First-principles data

| Crystal | Space group | Case | experiment | Theory | Remark | Computed E$_g$ [eV] |
|---|---|---|---|---|---|---|
| ScGe2SbSe5 | P3m1 | - | - | DFT (LDA) | - | 0.6 |
| Mg$_3$O$_4$Zn | P3m1, trigonal | +3% biaxial strain in the (11-20) plane | - | PBE0 | - | 4.4 |
| Li$_5$N$_2$ScTe | P4/mmm, tetragonal | on the lattice of Li5GaN2Te | - | DFT-HSE06 | - | 1.0 |
| orthorhombic Cl$_2$Pb | - | +3.6% biaxial strain in the (010) plane, other dimensions held | Cl2Pb (Pnma): band gap = 4.86 eV (probably a direct gap, at an unstated temperature, from optical spectra, on microcrystals embedded in NaCl) | HSE06@PBE | - | 4.8 |
| Ba$_2$HfO$_6$Zr | Fm$\bar{3}$m, cubic | - | - | DFT-PBE | - | 3.5 |
| AsCsH$_2$O$_4$ | P2$_1$/m, monoclinic | - | - | HSE06@PBE | - | 5.7 |
| O$_2$SnZn | P4mm, tetragonal | - | - | DFT (LDA) | - | 1.0 |
| MgO$_2$Zn | R$\bar{3}$m, rhombohedral | -2.4% biaxial strain in the (0001) plane | Mg0.5Zn0.5O (alloy): band gap = 4.5 eV (film) | GLLB-SC | - | 5.1 |
| ZrSi4C5 | R3m | - | - | GFN1-xTB (tight binding) | - | 0.9 |
| BAlAsSb | Pmm2 | +1.5% uniaxial strain along [010] | - | DFT-PBEsol | - | 0.0 |
| CuO$_3$Sn | C2/m, monoclinic | - | - | LDA+U | doubtful: so small a gap may close between the k-points | 0.0 |
| HgSe$_4$Y$_2$ | P3m1, trigonal | at 1.5 GPa | - | DFT-HSE06 | - | 0.8 |
| Al$_2$GaInO$_6$ | Cm, monoclinic | -2% uniaxial strain along [100] | - | HSE06@PBE | - | 4.4 |
| Cl$_6$VZr | Fm$\bar{3}$m, cubic | on the lattice of ZrTaCl6 | - | DFT-r2SCAN | - | 1.1 |
| AsIn$_2$P | P$\bar{4}$m2, tetragonal | - | - | r2SCAN0+D4 | - | 1.5 |
| Cd$_4$S$_3$Te | Amm2, orthorhombic | +3% biaxial strain in the (010) plane | - | PBE0@PBE | - | 1.7 |
| C | Fd-3m | +1.5% uniaxial strain along [001] | unstrained C (diamond, Fd-3m): band gap = 5.4 eV (298 K) | GW (G0W0@PBE) | - | 5.3 |
| Pt$_3$S$_2$Se$_4$ | C2/m, monoclinic | C2/m order with 44% unlike pairs | - | optB88-vdW | - | 0.0 |
| F$_3$P$_3$Pb$_2$Ti$_2$ | Pmmm, orthorhombic | - | - | DFT (LDA) | - | 0.0 |
| AsCa$_2$K$_2$P | P4mm, tetragonal | - | - | WC | - | 1.4 |
| rock salt HgTe | - | started as rocksalt | HgTe (F-43m): band gap = 0 eV (a semimetal, at an unstated temperature) | DFT-HSE06 | - | 0.0 |
| Ge$_2$O$_6$TiZr | I4mm, tetragonal | at 5 GPa | - | DFT-HSE06 | - | 2.4 |
| C$_3$GeSi$_2$ | P3m1, trigonal | - | - | GW (G0W0@PBE) | - | 2.0 |
| MgZn2O3 | R3 | +2.4% biaxial strain in the (0001) plane, other dimensions held | MgZn2O3 (alloy, P63mc): band gap = 3.99 eV (film, optical transmission) | DFT-PBEsol | - | 1.3 |
| VMoGe4 | P21/m | -3% uniaxial strain along [100] | - | DFT-PBE | - | 0.0 |
| Al$_5$As$_3$P$_2$ | I$\bar{4}$m2, tetragonal | -1% uniaxial strain along [100] | - | DFT-HSE06 | - | 2.0 |
| In2SeS | P-6m2 | - | - | DFT-HSE06 | - | 1.3 |
| AsNa$_4$PZn | R3m, rhombohedral | - | - | HSE06@PBE | - | 1.3 |
| Rb2Te | Fm-3m | - | Rb2Te (phase not stated): band gap = 3.3 eV | DFT-HSE06 | - | 2.8 |
| Cd$_2$SSe | P3m1, trigonal | +1% uniaxial strain along [11-20] | - | PBE0@PBE | - | 2.3 |
| InO$_3$P | R3m, rhombohedral | -0.75% uniaxial strain along [11-20] | - | HSE06@PBE | - | 2.0 |
| HfO$_8$TiZr$_2$ | C222, orthorhombic | -2% uniaxial strain along [100] | - | DFT-PBEsol | - | 3.1 |